formula  symmetry  case  theory  remark  result  experiment
NiBiF5  C2/c  Si substituting for Bi, 1 in 4  r²SCAN  not the ground state  cell length a 9.275 Å; b lattice parameter 6.606 Å; length of lattice vector c 7.626 Å; mean dopant-site bond length (CN = 7) 2.096 Å; relative change in volume per atom -0.967 %  -
AgBC4N4  P-43m  Zn substituting for Ag, 25% Zn  r²SCAN  -  cell length a 5.657 Å; mean dopant-site bond length (CN = 4) 1.950 Å; relative change in volume per atom -4.488 %  -
Y2FeCo3Si4  P-4m2  -  r²SCAN  -  cell length a 3.881 Å; length of lattice vector c 9.631 Å  -
Cu$_2$ZnSiS$_2$Se$_2$  C2  substitutional Cl impurity at the S site, 25% Cl  GGA-PBEsol  -  cell length a 12.38 Å; b lattice parameter 5.275 Å; length of lattice vector c 5.459 Å; mean dopant-site bond length (CN = 4) 2.472 Å; relative change in volume per atom 3.102 %  -
ordered Hg$_{0.375}$Zn$_{0.625}$S$_{0.75}$Se$_{0.25}$  P3m1  substitutional Au impurity at the Hg site (site 3 of 3), 1 in 9  r²SCAN  -  cell length a 3.935 Å; length of lattice vector c 26.68 Å; mean dopant-site bond length (CN = 4) 2.541 Å; relative change in volume per atom -0.861 %  -
KCu$_4$S$_3$  P4/mmm  -  GGA-PBEsol  -  cell length a 3.812 Å; length of lattice vector c 9.192 Å  a = 3.899 Å
Ba$_2$TaRuO$_6$  Cmmm  substitutional F impurity at the O site (next to 2 Ru), 1 in 18  r²SCAN  -  cell length a 8.145 Å; b lattice parameter 8.144 Å; length of lattice vector c 4.077 Å; mean dopant-site bond length (CN = 2) 2.149 Å; relative change in volume per atom 0.923 %  -
Mn$_3$GeC  Pm$\bar{3}$m  -  GGA-PBEsol  -  cell length a 3.743 Å  -
TiClI$_2$  Cmcm  -  r²SCAN+D3(BJ)  -  cell length a 12.77 Å; b lattice parameter 6.497 Å; length of lattice vector c 6.399 Å  -
Ni13Al3  Amm2  -  GGA-PBEsol  -  cell length a 5.055 Å; b lattice parameter 8.014 Å; length of lattice vector c 8.560 Å  -
Hf$_2$NbSnS$_8$  P2/m  substitutional N impurity at the S site (next to 1 Hf and 2 Sn), 1 in 16  r²SCAN+D3(BJ)  -  cell length a 5.865 Å; b lattice parameter 3.541 Å; length of lattice vector c 12.46 Å; mean dopant-site bond length (CN = 3) 2.076 Å; relative change in volume per atom -1.237 %  -
ordered W$_{0.75}$Mo$_{0.25}$S$_{1.75}$Se$_{0.25}$  Pm  substitutional P impurity at the S site (site 6 of 7), 1 in 28  r²SCAN+rVV10  -  cell length a 5.532 Å; b lattice parameter 3.196 Å; length of lattice vector c 12.46 Å; mean dopant-site bond length (CN = 3) 2.420 Å; relative change in volume per atom -0.464 %  -